When Sn3Pt12Cr in P4/mmm is calculated with r2SCAN, the net magnetic moment is 0.2 μB/atom.
When CrZrSb in Pnma (ε_[010] = +0.8%, uniaxial) is calculated with r2SCAN, the longest distance from Cr to its first shell of neighbours is 3.314 Å and the mean transverse strain is -0.284 %.
When HfGeO4 in Cm is calculated with optPBE-vdW, the formation energy is -2.6 eV/atom.
We ran PBEsol on RbCs3O2 in P-4m2 and found that its volume is 28 Å³/atom.
When C5H5Br5 in P21/c (at 2 GPa) is calculated with rVV10, the volume is 15 Å³/atom. Measurements on C5H5Br5 (P21/c) at ambient pressure find a volume of 16.50 Å³/atom (150 K, diffraction).
When Al2ScLaO6 in P-3m1 (ε_[11-20] = +0.5%, uniaxial) is calculated with G0W0+BSE (remark: doubtful), the binding energy of the lowest direct exciton is 0.635 eV and the energy of the lowest bright exciton is 4.990 eV.
When YPd2 in Fd-3m is calculated with LDA, the density of states within about 0.2 eV of the Fermi level is 0.475 states/eV per atom.
We ran r2SCAN on TlIBr6 in P-1 (remark: doubtful) and found that its mean electron effective mass is 0.93 m_e.
When C10H12Br2CuN4O2 in P-1 is calculated with LDA, the net magnetic moment is 0.0 μB/atom.
We ran HSE06 on Al7Ni3Pt2Ir2 in P4/mmm and found that its density of states within about 0.4 eV of the Fermi level is 0.246 states/eV per atom.
We ran SevenNet-l3i5 (machine-learned potential) on Ta2TiNb2C5 in R3m and found that its elastic constant C44 is 201.9 GPa, its Poisson's ratio (Hill average) is 0.262, its longitudinal speed of sound in a polycrystal is 7.214 km/s, its transverse speed of sound in a polycrystal is 4.099 km/s and its elastic Debye temperature is 607.8 K.
When Lu6WO12 in R-3 is calculated with HSE06, the calculated band gap is 4.2 eV.
When C6H6O4 in P21 is calculated with HSE06+D3, the calculated smallest direct gap is 4.846 eV.
When ZrLiNO in Pmmn is calculated with r²SCAN-L, the calculated band gap is 2.0 eV.
We ran PBEsol on Al4B3P3As4 in R3m (uniaxial [0001] strain of +1.5%, laterally clamped) (remark: doubtful: the gap is so narrow that the bands may be inverted) and found that its mean electron effective mass is 0.32 m_e.
We ran r2SCAN on Ni2Ge in P4/nmm (-2% equibiaxial strain in (001)) and found that its strain normal to the (001) plane is 1.722 %.
We ran PBEsol on Al2Au3PdCa2 in P3m1 and found that its density of states within about 0.2 eV of the Fermi level is 0.488 states/eV per atom, its shear modulus (Hill average) is 32.05 GPa, its Young's modulus (Hill average) is 83.62 GPa, its elastic constant C11 is 141.3 GPa, its elastic constant C12 is 81.94 GPa and its elastic constant C13 is 44.82 GPa.
We ran PET-OMat-S (machine-learned potential) on AuEu in Cmcm and found that its shear modulus (Hill average) is 19.58 GPa, its Young's modulus (Hill average) is 51.07 GPa, its Poisson's ratio (Hill average) is 0.304, its longitudinal speed of sound in a polycrystal is 2.589 km/s, its transverse speed of sound in a polycrystal is 1.373 km/s and its elastic Debye temperature is 150.6 K.
When In2MgSiN4 in I-42m is calculated with r2SCAN, the calculated smallest direct gap is 1.869 eV.
When Mg2SiTe4 in I-42m is calculated with WC, the lowest optical phonon at the zone centre (negative if imaginary) is 54.65 cm⁻¹.
When CdRb4As2 in R-3m is calculated with PBEsol, the volume is 42 Å³/atom.
When Hg2RbCsSbP in P-3m1 is calculated with SOGGA, the volume is 34 Å³/atom.
We ran PBEsol on RhRuTi6 in I4/mmm and found that its elastic constant C33 is 209.0 GPa, its elastic constant C44 is 80.27 GPa, its Poisson's ratio (Hill average) is 0.304, its longitudinal speed of sound in a polycrystal is 6.098 km/s, its transverse speed of sound in a polycrystal is 3.236 km/s and its elastic Debye temperature is 433.6 K.
When Co8Ir in I4/mmm is calculated with PBEsol, the net magnetic moment is 1.4 μB/atom.
When Cu3Co3Fe2 in P-4m2 (ε_[110] = +1%, uniaxial) is calculated with PBEsol, the lattice constant a is 3.577 Å, the lattice constant c is 6.878 Å, the density is 9.043 g/cm³, the mean distance to the nearest neighbour is 2.465 Å, the shortest distance from Fe to its first shell of neighbours is 2.450 Å and the longest distance from Fe to its first shell of neighbours is 2.540 Å.
We ran PBEsol on YNaRbCsCl6 in F-43m (-0.8% equibiaxial strain in (001)) (remark: doubtful) and found that its hole mass (harmonic mean over directions) is 1.687 m_e.
When HgPbBaO2Cl2 in Cm is calculated with PBEsol, the mean electron effective mass is 0.80 m_e.
When Hg2Zn2S3Te in Cm is calculated with PBEsol, the median energy of the optical transitions is 3.454 eV.
When ZrPbO3 in Amm2 (ε_[001] = -0.75%, uniaxial) is calculated with HSE06, the calculated band gap is 3.7 eV.
When V2ZrN in Cmmm (at 15 GPa) is calculated with PBEsol, the volume is 12 Å³/atom.
When Ti6O in P-31m is calculated with r2SCAN, the lattice constant a is 5.103 Å, the lattice constant c is 4.726 Å, the density is 4.723 g/cm³, the mean distance to the nearest neighbour is 2.088 Å, the shortest distance from Ti to its first shell of neighbours is 2.088 Å and the longest distance from Ti to its first shell of neighbours is 2.088 Å. Experimentally, it has a = 5.13, c = 4.74 Å (diffraction).
When CaAg6Sn2 in P4/mmm is calculated with HSE06, the formation energy is -0.1 eV/atom.